Relaxed structures from a DFT study of Ta on Ga's site in GaSb (F-43m); neutral

They can include metastable forms, forms that only their symmetry keeps from distorting, and reference structures, such as a clean host or a free molecule. Many lattices were held, and may come from another functional.

A supercell with the defect (31 Ga, 32 Sb and 1 Ta atoms, net moment 2 μB), relaxed in r2SCAN:
64
Lattice="0 12.2716 0 -12.2716 0 0 0 0 12.2716" pbc="T T T"
Ga -9.184 3.085 -0.001
Ga -3.087 3.085 0.002
Ga -6.137 6.132 0
Ga 0 6.134 0
Ga -9.182 9.18 0.002
Ga -6.135 12.269 0
Ta 0.001 12.264 0.001
Sb -4.603 1.532 1.534
Sb -7.661 4.608 1.539
Sb -1.534 4.602 1.534
Sb -10.737 7.665 1.534
Sb -4.612 7.657 1.537
Sb -7.667 10.735 1.534
Sb -10.702 1.565 1.569
Sb -1.57 10.697 1.572
Ga -3.088 0 3.088
Ga -6.133 3.065 3.068
Ga -0.001 3.085 3.087
Ga -9.204 6.135 3.069
Ga -3.068 6.131 3.067
Ga -12.268 9.181 3.089
Ga -6.138 9.201 3.067
Ga -9.183 12.267 3.088
Sb -7.66 1.536 4.612
Sb -1.534 1.532 4.604
Sb -10.735 4.609 4.612
Sb -4.602 4.6 4.602
Sb -7.67 7.668 4.602
Sb -1.537 7.658 4.611
Sb -10.737 10.736 4.604
Sb -4.612 10.732 4.611
Ga -9.204 3.065 6.139
Ga -3.069 3.065 6.133
Ga -6.136 6.134 6.136
Ga -0.002 6.133 6.136
Ga -9.205 9.201 6.133
Ga -3.067 9.201 6.138
Ga -6.137 12.268 6.136
Ga 0 12.27 6.136
Sb -10.737 1.532 7.668
Sb -4.612 1.534 7.66
Sb -7.669 4.6 7.67
Sb -1.539 4.608 7.661
Sb -10.734 7.657 7.66
Sb -4.601 7.667 7.67
Sb -7.66 10.73 7.661
Sb -1.534 10.735 7.668
Ga -9.183 0 9.184
Ga -12.27 3.085 9.185
Ga -6.139 3.065 9.203
Ga -9.204 6.13 9.204
Ga -3.068 6.135 9.205
Ga -6.132 9.201 9.204
Ga -0.002 9.181 9.183
Ga -3.087 12.268 9.184
Sb -7.668 1.532 10.738
Sb -1.567 1.565 10.705
Sb -10.737 4.602 10.738
Sb -4.612 4.608 10.734
Sb -7.66 7.657 10.734
Sb -1.534 7.665 10.737
Sb -10.7 10.697 10.701
Sb -4.604 10.736 10.738
Ga -3.089 9.181 12.269

A supercell with the defect (107 Ga, 108 Sb and 1 Ta atoms, net moment 2 μB), relaxed in r2SCAN:
216
Lattice="0 18.4074 0 -18.4074 0 0 0 0 18.4074" pbc="T T T"
Ga -12.27 0 0
Ga -6.137 0 0
Ta 0 0 0
Ga -15.317 3.091 -0.002
Ga -9.203 3.07 0
Ga -3.09 3.091 0.001
Ga -6.144 6.144 0.003
Ga 0 6.137 0
Ga -15.338 9.204 0
Ga -9.203 9.204 0
Ga -3.069 9.204 0
Ga -12.263 12.264 0.003
Ga 0 12.271 0
Ga -15.317 15.317 0.001
Ga -9.203 15.339 0
Ga -3.09 15.317 -0.002
Sb -10.737 1.533 1.534
Sb -4.606 1.535 1.535
Sb -13.791 4.616 1.537
Sb -7.671 4.603 1.535
Sb -1.535 4.605 1.535
Sb -16.874 7.671 1.534
Sb -10.735 7.672 1.535
Sb -4.603 7.671 1.535
Sb -13.805 10.736 1.535
Sb -7.673 10.734 1.535
Sb -1.534 10.736 1.534
Sb -16.873 13.802 1.535
Sb -10.737 13.804 1.535
Sb -4.617 13.79 1.537
Sb -13.802 16.872 1.535
Sb -7.671 16.873 1.534
Sb -16.837 1.571 1.571
Sb -1.571 16.836 1.571
Ga -15.317 -0.001 3.09
Ga -9.203 0 3.069
Ga -3.09 0.002 3.09
Ga -12.267 3.069 3.068
Ga -6.137 3.069 3.068
Ga -0.001 3.091 3.09
Ga -15.339 6.14 3.068
Ga -9.203 6.137 3.069
Ga -3.068 6.137 3.068
Ga -12.27 9.204 3.069
Ga -6.136 9.204 3.069
Ga 0 9.204 3.069
Ga -15.338 12.271 3.068
Ga -9.204 12.271 3.069
Ga -3.068 12.268 3.068
Ga -12.27 15.339 3.068
Ga -6.139 15.339 3.068
Ga 0.002 15.317 3.09
Sb -13.791 1.537 4.617
Sb -7.671 1.535 4.603
Sb -1.535 1.535 4.606
Sb -16.871 4.616 4.617
Sb -10.737 4.603 4.603
Sb -4.602 4.602 4.602
Sb -13.805 7.67 4.603
Sb -7.67 7.67 4.603
Sb -1.535 7.671 4.603
Sb -16.873 10.736 4.603
Sb -10.738 10.737 4.603
Sb -4.603 10.736 4.603
Sb -13.806 13.805 4.602
Sb -7.671 13.804 4.603
Sb -1.537 13.79 4.617
Sb -16.873 16.872 4.606
Sb -10.737 16.872 4.603
Sb -4.617 16.87 4.617
Ga -6.144 0.003 6.144
Ga 0 0 6.136
Ga -15.339 3.069 6.139
Ga -9.203 3.069 6.136
Ga -3.068 3.069 6.137
Ga -12.271 6.137 6.136
Ga -6.135 6.136 6.135
Ga -0.003 6.144 6.144
Ga -15.338 9.204 6.136
Ga -9.203 9.204 6.136
Ga -3.069 9.204 6.136
Ga -18.404 12.264 6.144
Ga -12.271 12.272 6.135
Ga -6.136 12.271 6.136
Ga -15.338 15.339 6.137
Ga -9.204 15.339 6.136
Ga -3.068 15.339 6.139
Ga -12.263 18.405 6.144
Sb -16.874 1.533 7.671
Sb -10.735 1.535 7.673
Sb -4.603 1.535 7.671
Sb -13.805 4.603 7.671
Sb -7.67 4.602 7.67
Sb -1.535 4.603 7.671
Sb -16.873 7.672 7.673
Sb -10.738 7.67 7.67
Sb -4.603 7.67 7.67
Sb -13.805 10.737 7.67
Sb -7.67 10.737 7.67
Sb -1.535 10.734 7.673
Sb -16.873 13.804 7.671
Sb -10.738 13.804 7.67
Sb -4.603 13.804 7.671
Sb -13.805 16.872 7.671
Sb -7.673 16.872 7.673
Sb -1.534 16.873 7.671
Ga -15.338 0 9.203
Ga -9.203 0 9.203
Ga -3.069 0 9.203
Ga -12.27 3.069 9.204
Ga -6.136 3.069 9.203
Ga 0 3.07 9.203
Ga -15.338 6.137 9.204
Ga -9.203 6.137 9.203
Ga -3.069 6.137 9.203
Ga -12.271 9.204 9.203
Ga -6.136 9.204 9.203
Ga 0 9.204 9.203
Ga -15.338 12.271 9.203
Ga -9.203 12.271 9.203
Ga -3.069 12.271 9.204
Ga -12.27 15.339 9.203
Ga -6.136 15.339 9.204
Ga 0 15.339 9.203
Sb -13.805 1.535 10.737
Sb -7.673 1.535 10.735
Sb -1.534 1.533 10.737
Sb -16.873 4.603 10.737
Sb -10.738 4.602 10.738
Sb -4.603 4.603 10.737
Sb -13.805 7.67 10.738
Sb -7.67 7.67 10.738
Sb -1.535 7.672 10.735
Sb -16.873 10.734 10.735
Sb -10.738 10.737 10.738
Sb -4.603 10.737 10.738
Sb -13.805 13.804 10.737
Sb -7.67 13.804 10.738
Sb -1.535 13.804 10.737
Sb -16.874 16.873 10.737
Sb -10.735 16.872 10.735
Sb -4.603 16.872 10.737
Ga -12.263 0.003 12.263
Ga 0 0 12.27
Ga -15.338 3.069 12.27
Ga -9.204 3.069 12.27
Ga -3.068 3.069 12.267
Ga -18.404 6.144 12.263
Ga -12.271 6.136 12.271
Ga -6.136 6.137 12.271
Ga -15.338 9.204 12.27
Ga -9.203 9.204 12.271
Ga -3.069 9.204 12.27
Ga -12.271 12.271 12.271
Ga -6.135 12.272 12.271
Ga -0.003 12.264 12.263
Ga -15.339 15.339 12.267
Ga -9.203 15.339 12.27
Ga -3.068 15.339 12.27
Ga -6.144 18.405 12.263
Sb -16.873 1.535 13.802
Sb -10.737 1.535 13.805
Sb -4.617 1.537 13.791
Sb -13.806 4.602 13.806
Sb -7.671 4.603 13.805
Sb -1.537 4.616 13.791
Sb -16.873 7.671 13.805
Sb -10.738 7.67 13.805
Sb -4.603 7.67 13.805
Sb -13.805 10.736 13.805
Sb -7.67 10.737 13.805
Sb -1.535 10.736 13.805
Sb -16.871 13.79 13.791
Sb -10.737 13.804 13.805
Sb -4.602 13.805 13.806
Sb -13.791 16.87 13.791
Sb -7.671 16.872 13.805
Sb -1.535 16.872 13.802
Ga -15.317 0.002 15.317
Ga -9.203 0 15.338
Ga -3.09 -0.001 15.317
Ga -12.27 3.069 15.338
Ga -6.139 3.069 15.339
Ga 0.002 3.091 15.317
Ga -15.338 6.137 15.338
Ga -9.204 6.137 15.338
Ga -3.068 6.14 15.339
Ga -12.27 9.204 15.338
Ga -6.136 9.204 15.338
Ga 0 9.204 15.338
Ga -15.339 12.268 15.339
Ga -9.203 12.271 15.338
Ga -3.068 12.271 15.338
Ga -12.267 15.339 15.339
Ga -6.137 15.339 15.338
Ga -0.001 15.317 15.317
Sb -1.571 1.571 16.837
Sb -16.837 16.836 16.837
Sb -13.802 1.535 16.873
Sb -7.671 1.533 16.874
Sb -16.873 4.605 16.873
Sb -10.737 4.603 16.873
Sb -4.617 4.616 16.871
Sb -13.805 7.671 16.873
Sb -7.673 7.672 16.873
Sb -1.534 7.671 16.874
Sb -16.874 10.736 16.874
Sb -10.735 10.734 16.873
Sb -4.603 10.736 16.873
Sb -13.791 13.79 16.871
Sb -7.671 13.804 16.873
Sb -1.535 13.802 16.873
Sb -10.737 16.873 16.874
Sb -4.606 16.872 16.873
Ga -12.263 6.144 18.404
Ga -6.144 12.264 18.404

A supercell with the defect (31 Ga, 32 Sb and 1 Ta atoms, net moment 2 μB), relaxed in HSE06 with r2SCAN's correction to the forces for the k-mesh:
64
Lattice="0 12.2056 0 -12.2056 0 0 0 0 12.2056" pbc="T T T"
Ga -6.103 0 0
Ga -3.071 3.071 0.004
Ga -6.103 6.102 0
Ga 0 6.103 0
Ga -9.135 9.135 0.004
Ta -0.003 12.203 0.002
Sb -4.579 1.526 1.526
Sb -7.619 4.585 1.528
Sb -1.525 4.58 1.526
Sb -10.679 7.627 1.526
Sb -4.585 7.62 1.528
Sb -7.625 10.68 1.526
Sb -10.639 1.566 1.564
Sb -1.569 10.636 1.568
Ga -3.071 0.003 3.072
Ga -6.101 3.051 3.052
Ga -0.003 3.07 3.071
Ga -9.154 6.103 3.052
Ga -3.051 6.101 3.051
Ga -12.202 9.134 3.072
Ga -6.104 9.154 3.051
Ga -9.135 12.202 3.071
Sb -7.62 1.528 4.585
Sb -1.525 1.526 4.579
Sb -10.677 4.585 4.585
Sb -4.576 4.578 4.577
Sb -7.628 7.629 4.577
Sb -1.527 7.62 4.586
Sb -10.679 10.68 4.579
Sb -4.585 10.677 4.585
Ga -6.103 -0.001 6.103
Ga 0 0 6.103
Ga -9.154 3.051 6.104
Ga -3.051 3.051 6.102
Ga -6.102 6.103 6.103
Ga 0 6.102 6.103
Ga -9.154 9.154 6.102
Ga -3.051 9.154 6.104
Sb -10.679 1.527 7.626
Sb -4.585 1.528 7.62
Sb -7.628 4.578 7.628
Sb -1.528 4.585 7.619
Sb -10.677 7.621 7.621
Sb -4.576 7.629 7.629
Sb -7.62 10.677 7.62
Sb -1.525 10.68 7.626
Ga -9.134 0.004 9.134
Ga -12.201 3.072 9.134
Ga -0.004 9.135 9.135
Ga -3.071 12.202 9.135
Ga -6.104 3.051 9.154
Ga -9.154 6.102 9.154
Ga -3.051 6.103 9.154
Ga -6.102 9.154 9.155
Sb -1.564 1.569 10.638
Sb -10.638 10.641 10.639
Sb -7.625 1.527 10.679
Sb -10.679 4.58 10.679
Sb -4.585 4.585 10.677
Sb -7.62 7.621 10.678
Sb -1.526 7.627 10.679
Sb -4.579 10.68 10.68
Ga -9.134 3.071 12.202
Ga -3.072 9.133 12.202

A supercell with the defect (31 Ga, 32 Sb and 1 Ta atoms, net moment 2 μB), relaxed in PBEsol with r2SCAN's correction to the forces for the k-mesh:
64
Lattice="0 12.2541 0 -12.2541 0 0 0 0 12.2541" pbc="T T T"
Ga -6.126 0 -0.001
Ga -3.079 3.081 0.004
Ga -12.253 6.127 -0.001
Ga -6.128 6.126 0.003
Ga -9.172 9.175 0.004
Ta -0.005 12.252 0.003
Sb -4.597 1.533 1.531
Sb -7.651 4.602 1.538
Sb -1.53 4.6 1.531
Sb -10.72 7.656 1.531
Sb -4.603 7.652 1.536
Sb -7.655 10.724 1.531
Sb -10.701 1.553 1.552
Sb -1.555 10.699 1.555
Ga -3.082 0.007 3.082
Ga -6.124 3.061 3.065
Ga -0.004 3.081 3.079
Ga -9.192 6.127 3.065
Ga -3.063 6.124 3.063
Ga -12.245 9.173 3.081
Ga -6.131 9.19 3.064
Ga -9.172 12.251 3.079
Sb -7.65 1.534 4.604
Sb -1.53 1.533 4.598
Sb -10.72 4.603 4.605
Sb -4.594 4.596 4.595
Sb -7.658 7.658 4.596
Sb -1.534 7.653 4.6
Sb -10.72 10.724 4.598
Sb -4.602 10.718 4.602
Ga -12.253 0 6.127
Ga -9.19 3.064 6.13
Ga -3.064 3.061 6.125
Ga -6.126 6.126 6.127
Ga -0.001 6.128 6.128
Ga -9.193 9.188 6.126
Ga -3.063 9.19 6.13
Ga -6.128 12.25 6.128
Sb -10.721 1.533 7.656
Sb -4.605 1.534 7.651
Sb -7.658 4.597 7.658
Sb -1.536 4.603 7.651
Sb -10.721 7.653 7.654
Sb -4.594 7.658 7.659
Sb -7.652 10.716 7.652
Sb -1.531 10.724 7.655
Ga -9.173 0.004 9.173
Ga -12.249 3.082 9.172
Ga -6.13 3.064 9.19
Ga -9.191 6.125 9.19
Ga -3.064 6.127 9.192
Ga -6.124 9.188 9.193
Ga -0.006 9.178 9.175
Ga -3.079 12.251 9.173
Sb -7.655 1.532 10.722
Sb -1.552 1.555 10.699
Sb -10.72 4.599 10.722
Sb -4.605 4.603 10.72
Sb -7.651 7.65 10.72
Sb -1.531 7.656 10.721
Sb -10.7 10.703 10.702
Sb -4.597 10.723 10.721
Ga -3.083 9.171 12.247
Ga -9.172 3.081 12.251
